| Crystal | Space group | Case | Method | Remark | Highest-frequency Γ mode without LO–TO splitting [1/cm] | observed |
|---|---|---|---|---|---|---|
| cubic N1 Zr1 | Fm-3m, No. 225 | on the lattice of TiN | RPBE | without LO-TO splitting | 694 | - |
| hexagonal ordered CdS0.5Te0.5 | P6_3mc, No. 186 | - | PBEsol | without LO-TO splitting | 277 | - |
| TiPtS2Se2 | Pm | - | SevenNet-l3i5+D3(BJ) (machine-learned potential) | without LO-TO splitting | 315 | - |
| tetragonal MgAlCH | P4/mmm, No. 123 | - | PBEsol | without LO-TO splitting | 899 | - |
| orthorhombic Eu2 Mg1 O3 | Immm, No. 71 | - | MACE-MPA-0 (machine-learned potential) | without LO-TO splitting | 387 | - |
| Sc2PtLi | Fm-3m | - | PET-OMAD-S (machine-learned potential) | without LO-TO splitting | 392 | - |
| trigonal C5 Hf1 Si4 | P3m1, No. 156 | - | PET-OMat-S (machine-learned potential) | without LO-TO splitting | 885 | - |
| tetragonal O6 Pb2 Sn1 Zr1 | P4/mmm, No. 123 | - | SevenNet-l3i5 (machine-learned potential) | without LO-TO splitting | 712 | - |
| tetragonal Cu1 La1 O1 S1 | P4/nmm, No. 129 | +1.5% uniaxial strain along [110] | PBEsol | without LO-TO splitting | 467 | - |
| Zr2NSe | P4/mmm | - | SevenNet-0 (machine-learned potential) | without LO-TO splitting | 331 | - |
| trigonal ordered Ga0.5Al0.5As0.5Sb0.5 | P3m1, No. 156 | - | PBE | without LO-TO splitting | 310 | - |
| MgZnSe2 | P3m1 | - | vdW-DF-cx | without LO-TO splitting | 298 | - |
| cubic perovskite BaZrO3 | - | - | r2SCAN | without LO-TO splitting | 495 | highest zone-centre phonon = 520 cm⁻¹ (cubic perovskite, ceramic, IR spectroscopy) |
| orthorhombic Ge1 Sb2 Se1 Te3 | Imm2, No. 44 | - | PBEsol | without LO-TO splitting | 195 | - |
| trigonal I1 Mg1 P1 Zn1 | P3m1, No. 156 | +1.6% biaxial strain in the (0001) plane | r2SCAN | without LO-TO splitting | 370 | - |
| half-Heusler PdMnSb | - | - | PET-OMat-S (machine-learned potential) | without LO-TO splitting | 187 | - |
| zinc-blende AlP | F-43m | - | PBEsol+D3 | without LO-TO splitting | 450 | zone-centre TO phonon = 439 cm⁻¹ (sphalerite, 298 K) |
| In1 P1 | - | +3% biaxial strain in the (001) plane, other dimensions held | Vashishta (force field) | without LO-TO splitting | 276 | unstrained In1 P1 (zinc blende (B3), F-43m): highest zone-centre phonon = 306.9 cm⁻¹ (confocal micro-Raman) |
| Hf1 Se4 Sn1 | - | 2D sheet, on the lattice of HfSnS4 | r2SCAN | without LO-TO splitting | 260 | - |
| NiSi2 | Fm-3m | -1.2% uniaxial strain along [001] | PBE | without LO-TO splitting | 326 | - |
| cubic VC | - | - | PET-OMat-S (machine-learned potential) | without LO-TO splitting | 562 | - |
| S2 Ta1 | - | 2D sheet, +2% biaxial strain in its plane | PET-OMat-S (machine-learned potential) | without LO-TO splitting | 387 | - |
| α-Zr | P6_3/mmc, No. 194 | - | PBE | without LO-TO splitting | 149 | - |
| tetragonal Se1 Te2 Zn3 | I4/mmm, No. 139 | - | PET-OMAD-S (machine-learned potential) | without LO-TO splitting | 160 | - |
| trigonal Al8 As4 N1 Sb3 | P3m1, No. 156 | - | PET-OMat-S (machine-learned potential) | without LO-TO splitting | 692 | - |
| tetragonal ordered Hf0.5Zr0.5O2 | P-4m2, No. 115 | -1% uniaxial strain along [001] | PBE | without LO-TO splitting | 641 | - |
| CuAu-ordered Ga0.5Al0.5N | - | +1% biaxial strain in the (001) plane | vdW-DF | without LO-TO splitting | 650 | - |
| C15 YIr2 | Fd-3m | -1.5% biaxial strain in the (001) plane, other dimensions held | PBEsol | without LO-TO splitting | 244 | - |
| tetragonal As3 Ga2 In1 | I-4m2, No. 119 | +1.6% biaxial strain in the (001) plane, other dimensions held | GFN1-xTB (tight binding) | without LO-TO splitting | 224 | - |
| Ga1 Te1 | - | 2D sheet, on the lattice of GaSe | MACE-MPA-0 (machine-learned potential) | without LO-TO splitting | 274 | - |
| PdFe | Pm-3m | on the lattice of CoFe | LDA | without LO-TO splitting | 295 | - |
| tetragonal ordered Al0.5In0.5 | P4/mmm, No. 123 | - | PBE | without LO-TO splitting | 194 | - |